LaLuAl2O6 [P4/mmm], at p = 3 GPa
functional: HSE06@PBE
calculated Eg^dir: 5.450 eV

InGa2AlAs4 [Pm], +2.4% uniaxial deformation along [010]
functional: DFT-PBEsol
calculated Eg^dir: 0.374 eV

Ga2PAs [P-4m2], +2.25% shear, axes [110] and [001]
functional: PBE0@PBE
calculated Eg^dir: 2.201 eV
experiment: GaP0.5As0.5 (alloy, F-43m): smallest direct gap = 2.04 eV (polycrystal, 1e+17 carriers per cm³, 300 K, electroreflectance)

HfGeSi4N8 [I-4], +1% uniaxial deformation along [001]
functional: HSE06@PBE
calculated Eg^dir: 3.910 eV

SiGe [R-3m], ε_biax = -0.75% in the (0001) plane
functional: DFT-HSE06
calculated Eg^dir: 1.306 eV

GaB4P5 [Cm]
functional: GFN1-xTB (tight binding)
calculated Eg^dir: 1.241 eV

InGaAl2N4 [Cm], +2.4% uniaxial deformation along [010]
functional: DFT-PBEsol
calculated Eg^dir: 1.850 eV

KLaSn2O6 [P4/mmm]
functional: GW (G0W0 from PBE)
calculated Eg^dir: 3.024 eV

Mg3SbH3 [Pm-3m]
functional: HSE06@PBE
calculated Eg^dir: 2.358 eV

LuBi2O4Cl [P4/mmm], ε_biax = -1.5% in the (001) plane
functional: DFT-PBE
calculated Eg^dir: 1.917 eV

h-BN [P63/mmc], +3% biaxial strain in the (0001) plane, other dimensions held
functional: TPSS
calculated Eg^dir: 3.434 eV
experiment: BN (hexagonal layered, P63/mmc): smallest direct gap = 6.36 eV (film, 300 K, photocurrent excitation spectroscopy)

Hf2S2SeTe, two-dimensional crystal
functional: DFT-HSE06
remark: doubtful: the step to a band edge, which was taken from another method's bands, may not hold here
calculated Eg^dir: 0.727 eV

CuLi2F3 [Immm], at p = 4.5 GPa
functional: WC
calculated Eg^dir: 1.152 eV

In2Al3N5 [R-3m], -1.2% biaxial strain in the (0001) plane
functional: DFT-PBE
calculated Eg^dir: 2.167 eV

TaSbO5 [Pm], +1.2% uniaxial deformation along [010]
functional: DFT-PBE
calculated Eg^dir: 1.486 eV

WMoSe4 [P-6m2], -1% biaxial strain in the (0001) plane
functional: GLLB-SC
calculated Eg^dir: 1.774 eV
experiment: unstrained WMoSe4 (alloy, P63/mmc): smallest direct gap = 1.6 eV (80 K, reflectance)